First-principles data

DFT (PBEsol) predicts that Sr6AlFeO2 (strontium aluminum iron oxide) in Fm-3m (uniaxially strained by -0.5% along [111]) has a cell volume per atom of 26.1 A^3/atom.

TM predicts that WPt intermetallic in Pmma has a cell volume per atom of 15.2 A^3/atom.

r2SCAN+rVV10 predicts that Ti2N2O in C2/m has a cell volume per atom of 10.8 A^3/atom.

PET-OMat-S (machine-learned potential) gives Ru2PdPtO8 in Immm a cell volume per atom of 10.9 A^3/atom.

r2SCAN+D3(BJ) predicts that VS2 (vanadium sulfide) in R-3m has a cell volume per atom of 17.7 A^3/atom.

DFT-LDA gives Ba2Ni2Pt intermetallic in P-3m1 a cell volume per atom of 27.8 A^3/atom.

DFT-LDA gives Y2Se3 (yttrium selenide) in C2/m a cell volume per atom of 26.8 A^3/atom.

SevenNet-l3i5 (machine-learned potential) gives Ba2S3 in Cmc21 a cell volume per atom of 30.8 A^3/atom.

DFT (PBEsol) gives Sc4YAl3N8 (scandium yttrium aluminum nitride) in R3m a cell volume per atom of 10.5 A^3/atom.

DFT (PBEsol) predicts that Ta2W2MoN5 (tantalum tungsten molybdenum nitride) in P3m1 (uniaxially strained by +0.8% along [0001]) has a cell volume per atom of 10.3 A^3/atom.

DFT (PBEsol) gives zircon ScVO4 (P = 4 GPa) a cell volume per atom of 11.3 A^3/atom. Experiment gives ScVO4 (I41/amd) at ambient pressure a volume of 11.72 Å³/atom (diffraction).

DFT-LDA gives RbAgH2I4 in I222 a cell volume per atom of 30.5 A^3/atom.

DFT (PBEsol) gives B6NP5 in Pmm2 a cell volume per atom of 10.6 A^3/atom.

HSE06 hybrid DFT gives rock-salt CdS (under biaxial strain of +1% in the (110) plane) a cell volume per atom of 20.5 A^3/atom. As measured, unstrained CdS (F-43m) has a volume of 24.81 Å³/atom (diffraction).

DFT-LDA gives Zn2SeTe in P3m1 a cell volume per atom of 24.6 A^3/atom.

OFR2 gives W in Im-3m (+0.75% uniaxial strain along [110]) a cell volume per atom of 15.8 A^3/atom. In the lab, unstrained W (Im-3m) shows a volume of 15.85 Å³/atom (diffraction).

GFN1-xTB (tight binding) predicts that SnSi5C6 in P3m1 (under biaxial strain of -0.8% in the (0001) plane) has a cell volume per atom of 11.4 A^3/atom.

DFT-LDA predicts that AgPSnS4 in Imma has a cell volume per atom of 20.1 A^3/atom.

SG4 predicts that Sc7GaN8 (scandium gallium nitride) in P4/mmm has a cell volume per atom of 11.0 A^3/atom.

DFT (PBEsol) predicts that GaIn4As5 (gallium indium arsenide) in Cm has a cell volume per atom of 27.0 A^3/atom.

optPBE-vdW gives Cu2HgSnTe3Se in Cm a cell volume per atom of 30.3 A^3/atom.

DFT (PBEsol) predicts that Hg4O2TeS in Cm has a cell volume per atom of 21.7 A^3/atom.

PET-OMat-S (machine-learned potential) predicts that ScCuOSe in P4/nmm has a cell volume per atom of 15.1 A^3/atom.

r2SCAN meta-GGA predicts that SrCa2As2 in P-3m1 (+1.2% biaxial strain in the (0001) plane) has a cell volume per atom of 30.9 A^3/atom.

DFT (PBEsol) gives Hf2Mo3VC6 (hafnium molybdenum vanadium carbide) in P3m1 a cell volume per atom of 10.5 A^3/atom.

LAK gives IrCuAl2 intermetallic in P6_3mc a cell volume per atom of 14.8 A^3/atom.

r2SCAN+SOC gives SrAuSF in P4/nmm a cell volume per atom of 18.6 A^3/atom.

BEEF-vdW gives ReRh2 intermetallic in Cmcm (under biaxial strain of -2% in the (010) plane) a cell volume per atom of 13.9 A^3/atom.

HSE06 hybrid DFT predicts that LiAlI4 (lithium aluminum iodide) in I-4 (under biaxial strain of -1% in the (100) plane) has a cell volume per atom of 43.1 A^3/atom.

r2SCAN+rVV10 gives ZrMoS4 in Pmmn a cell volume per atom of 20.1 A^3/atom.

DFT (PBEsol) predicts that AgSn2 intermetallic in R-3m has a cell volume per atom of 24.8 A^3/atom.

r2SCAN meta-GGA predicts that MgIn3Sc4Ni2 in Amm2 has a cell volume per atom of 20.0 A^3/atom.